Li3Sr2C6O6N6F (P63/m): calculated and measured properties

Volume
- calculated, r²SCAN: 10.28 Å³/atom
- experiment: 10.32 Å³/atom (293 K, diffraction)